FrTa(PO₄)₂ in C2/m / r²SCAN / effective mass of electrons along the crystallographic b axis: 0.70 m0 / electron effective mass me* along the a direction: 1.8 m0 / out-of-plane (⊥ ab) electron effective mass m*: 21 m0
NpBr₃Cl in Pmma / r2SCAN+rVV10 / effective mass of electrons along the crystallographic b axis: 6.0 m0
RbK2AgBr4 in Cmcm / r2SCAN+rVV10 / electron effective mass me* along the a direction: 0.35 m0 / effective mass of electrons along the crystallographic b axis: 0.51 m0 / effective mass of electrons along the crystallographic c axis: 0.51 m0
RbInSnCl4 in I4mm / r2SCAN+rVV10 / electron mass m* in the basal (ab) plane: 0.24 m0
bismuth sulfide Bi₂S₃ in R-3m / r2SCAN+rVV10 / electron mass m* in the basal (ab) plane: 0.17 m0 / effective mass of electrons along the crystallographic c axis: 5.7 m0; vs experiment: Bi2S3 (Pnma): electron mass 0.76 m_e (polycrystal, 3.4e+19 carriers per cm³, 295 K)
rubidium magnesium bismuth antimonide RbMg₄Bi₂Sb in P4/mmm / r2SCAN+rVV10 / electron mass m* in the basal (ab) plane: 0.32 m0 / effective mass of electrons along the crystallographic c axis: 0.61 m0
Cs₂CrCl₅·4H₂O in C2/c / r2SCAN+U / electron effective mass m* along a direction tilted 16° from the reciprocal axis a*: 6.3 m0 / effective mass of electrons along the crystallographic b axis: 17 m0
scandium tungsten rhenium oxide ScWReO₈ in P3m1 / r2SCAN+rVV10 / electron mass m* in the basal (ab) plane: 1.8 m0 / effective mass of electrons along the crystallographic c axis: 39 m0
potassium thallium zinc chloride KTlZnCl₆ in P312 / r2SCAN+rVV10 / electron mass m* in the basal (ab) plane: 1.0 m0 / effective mass of electrons along the crystallographic c axis: 1.1 m0
CdBeO2 in I-42d / r²SCAN / electron mass m* in the basal (ab) plane: 0.34 m0 / effective mass of electrons along the crystallographic c axis: 0.35 m0
C₁₆H₃₆N₄NiO₄P₂S₄ in P-1 / r2SCAN+rVV10 / effective mass of electrons along the crystallographic b axis: 1.8 m0
α-SrCr₂O₄ / r2SCAN+U / electron effective mass me* along the a direction: 1.4 m0 / effective mass of electrons along the crystallographic b axis: 2.4 m0 / effective mass of electrons along the crystallographic c axis: 3.0 m0
barium thulium zinc oxide BaTm₂ZnO₅ in Pnma / r²SCAN / effective mass of electrons along the crystallographic b axis: 0.65 m0 / effective mass of electrons along the crystallographic c axis: 0.88 m0 / electron effective mass me* along the a direction: 1.3 m0
Zn2TiO4 in Imma / r²SCAN / electron effective mass me* along the a direction: 0.85 m0 / effective mass of electrons along the crystallographic b axis: 1.1 m0 / effective mass of electrons along the crystallographic c axis: 1.9 m0
potassium thallium actinium oxide K₃TlAc₂O₆ in C2/m / r²SCAN / electron effective mass in a direction tilted 2 degrees from the a axis: 0.51 m0 / effective mass of electrons along the crystallographic b axis: 0.53 m0 / electron effective mass in a direction tilted 2 degrees from the perpendicular to the ab plane: 0.64 m0
LiBNH₅ in Pbca / r2SCAN+rVV10 / effective mass of electrons along the crystallographic c axis: 0.55 m0 / electron effective mass me* along the a direction: 0.61 m0 / effective mass of electrons along the crystallographic b axis: 0.66 m0
chromium titanium oxide CrTiO₄ in P2/c / r2SCAN+U / electron effective mass m* along a direction tilted 11° from the reciprocal axis a*: 1.1 m0 / effective mass of electrons along the crystallographic b axis: 3.6 m0 / electron effective mass at 11° from the c axis: 7.0 m0
CsCmSe2 in R-3m / r2SCAN+rVV10 / electron mass m* in the basal (ab) plane: 0.49 m0 / effective mass of electrons along the crystallographic c axis: 0.64 m0
sodium calcium ruthenium oxide NaCa₃RuO₆ in R-3c / r²SCAN / electron mass m* in the basal (ab) plane: 8.9 m0 / effective mass of electrons along the crystallographic c axis: 10 m0
CsKSnS3 in C2/m / r2SCAN+rVV10 / effective mass of electrons along the crystallographic b axis: 0.65 m0 / electron effective mass in a direction tilted 4 degrees from the perpendicular to the ab plane: 1.1 m0 / electron effective mass in a direction tilted 4 degrees from the a axis: 1.4 m0
TaOBr2Cl in C2/m / r2SCAN+rVV10 / effective mass of electrons along the crystallographic b axis: 1.5 m0 / electron effective mass in a direction tilted 19 degrees from the perpendicular to the ab plane: 4.9 m0 / electron effective mass in a direction tilted 19 degrees from the a axis: 10 m0
iron fluoride FeF₄ in P2₁/c / r2SCAN+U+rVV10 / electron effective mass at 2° from the c axis: 2.4 m0 / effective mass of electrons along the crystallographic b axis: 2.8 m0 / electron effective mass m* along a direction tilted 2° from the reciprocal axis a*: 13 m0
indium gallium selenide InGaSe₃ in Cmc2₁ / r2SCAN+rVV10 / electron effective mass me* along the a direction: 0.14 m0 / effective mass of electrons along the crystallographic b axis: 0.17 m0 / effective mass of electrons along the crystallographic c axis: 0.17 m0
PdSeS in P2₁2₁2₁ / r2SCAN+rVV10 / effective mass of electrons along the crystallographic b axis: 0.32 m0 / electron effective mass me* along the a direction: 0.43 m0 / effective mass of electrons along the crystallographic c axis: 0.99 m0